First-principles data

Fe3PtPdNi (space group Amm2), -0.8% uniaxial strain along [100] by SevenNet-0 (machine-learned potential) -> mean atomic volume 13.0 A^3/atom
klockmannite CuSe (space group P63/mmc), at 9 GPa by PET-OMAD-S (machine-learned potential) -> mean atomic volume 17.6 A^3/atom [experiment: CuSe (P63/mmc) at ambient pressure: volume = 19.31 Å³/atom (diffraction)]
rhombohedral KO₃Br (space group R3m, #160) by PBEsol -> mean atomic volume 16.6 A^3/atom [experiment: volume = 16.95 Å³/atom (diffraction)]
rhombohedral LuAu₃Al₇ (space group R3̄c, #167), +1% [112̄0] uniaxial strain by r2SCAN -> mean atomic volume 17.7 A^3/atom [experiment: unstrained LuAu3Al7 (R-3c): volume = 17.52 Å³/atom (diffraction)]
Pt2ZnAg (space group P4/mmm), -3% biaxial strain in the (001) plane by MACE-MPA-0 (machine-learned potential) -> mean atomic volume 15.3 A^3/atom
cubic perovskite BaPaO₃ by PBEsol -> mean atomic volume 17.5 A^3/atom
orthorhombic SrPbHfTiO₆ (space group Pmm2, #25), -2.4% [100] uniaxial strain by PET-MAD-S 1.6 (machine-learned potential) -> mean atomic volume 13.2 A^3/atom
Al2SeS (space group P-6m2), -3.6% biaxial strain in the (0001) plane by LDA -> mean atomic volume 21.1 A^3/atom